First-principles data

With RPBE, we obtain for ordered Sn₀.₂₅Si₀.₂₅Ge₀.₅ in P4̄m2, #115 (biaxially strained by +2% in the (001) plane) a volume of 27 Å³/atom.
With CHGNet 0.3.0 (machine-learned potential), we obtain for 2H-SiC (biaxially strained by -1.5% in the (101̄0) plane) a volume of 10 Å³/atom. In the lab, unstrained SiC (P63mc) shows a volume of 10.34 Å³/atom (diffraction).